{"compound": "Lu", "space_group": "P63/mmc", "method": "GGA-PBEsol", "phonon-limited in-plane resistivity ρ_ab at room temperature [μΩ-cm]": 53.42, "phonon-induced electrical resistivity in the c direction at room temperature [μΩ-cm]": 24.64, "electron-phonon coupling strength λ": 0.574, "mean free path of electrons at room temperature [nm]": 2.688, "lab value": "resistivity 76.6 μΩ cm (in the basal plane, 295 K, handbook value), resistivity 34.7 μΩ cm (single crystal, along c, 298 K), electron–phonon coupling constant 0.31"}